crystal, space group, system, functional, remark, result, expt.
NbFe2, Fd-3m, (311) surface, r²SCAN+rVV10, -, WF 4.33 eV, -
Nb7C2, "R-3m, rhombohedral", -, r²SCAN, -, cell volume per atom 15.6 Å^3/atom, -
Ru2VO6, P42/mnm, -, r²SCAN+U, the magnetic order is undecided, magnetization M 0.11 μ_B/atom, -
Mn2WO5, P21/c, -, r²SCAN+U, -, cell volume per atom 13.1 Å^3/atom, -
Sr2CuTaO6, "Fm-3m, cubic", -, r²SCAN+U, -, "maximum magnetic moment on an individual atom 1.04 μB; J_s 0.00 T; lowest energy among non-FM spin configurations, referenced to FM -104 meV per magnetic atom", -
ScGe, "Cmcm, orthorhombic", compare: elements, RPBE, -, V_0 (RPBE) 19.85 Å^3/atom; E_form (GGA-RPBE) -0.785 eV/atom, -
TaCO4, "R-3, rhombohedral", -, r²SCAN+rVV10, -, crystallographic density D_x 4.80 g/cm3; formation energy ΔE_cp relative to the most competing phases 60 meV/atom; cohesive energy 6.86 eV/atom, -
Y2HfSi, "Cm, monoclinic", -, r²SCAN, -, magnetization M 0.00 μ_B/atom, -
Ga2Sn2O3, "Cmm2, orthorhombic", -, r²SCAN+rVV10, -, cell volume per atom 16.6 Å^3/atom, -
MgPtSn2, Cmce, -, r²SCAN, -, magnetization M 0.00 μ_B/atom, -
TiMoBe4, "P63/mmc, hexagonal", -, PBEsol, -, E_f -0.24 eV/atom, -
As2Te3, "P21/c, monoclinic", -, r²SCAN+rVV10, -, magnetization M 0.00 μ_B/atom, -
Ni2HfO4, "P2/c, monoclinic", -, r²SCAN+U, -, calculated min. direct gap 3.64 eV, -
Ba4Os3O12, R-3m, -, r²SCAN, -, G-modulus 54 GPa; E-modulus 141 GPa, -
YZn3GaBi4, "P1, triclinic", -, r²SCAN+rVV10, -, E_f -0.21 eV/atom, -
ZrNb2O5, "R-3, rhombohedral", -, r²SCAN+rVV10, -, E_f -3.02 eV/atom, -
FeGa3O6, "P-6m2, hexagonal", -, HSE06, -, calculated min. direct gap 3.23 eV, "Ga1.5Fe0.5O3 (alloy, C2/m): smallest direct gap = 3.68 eV (film, doped, optical transmission)"
La3Ni26, "P-3m1, trigonal", "double counting: fixed, bands: r2scan, kelvin: 600", r²SCAN+DMFT at 600 K with a fixed double counting, -, share of the density of states projected onto magnetic ions at the poorer gap edge in dynamical mean-field theory (0 if there is no gap or a wide band sets it) 0.00 %, -
Th2ScP2ON, "R3m, rhombohedral", -, HSE06, -, bulk modulus calculated with the HSE06 hybrid functional 130 GPa; G_HSE06 76 GPa; Young's modulus calculated with HSE06 191 GPa, -
Li5Fe3Zr2Ti2O15, "C2/c, monoclinic", -, r²SCAN, -, magnetization M 0.00 μ_B/atom, -
LuScVFe3, "P63mc, hexagonal", (10-10) slab, r²SCAN, -, surface energy γ 1.73 J m-2, -
SrBiNbO5, "Cm, monoclinic", -, r²SCAN, -, magnetization M 0.00 μ_B/atom, -
ScTi2VRu8Ge3As, P4/mmm, -, r²SCAN, -, G-modulus 124 GPa; E-modulus 316 GPa, -
Zr3Pd4B3, "P321, trigonal", -, r²SCAN, -, cell volume per atom 14.0 Å^3/atom, -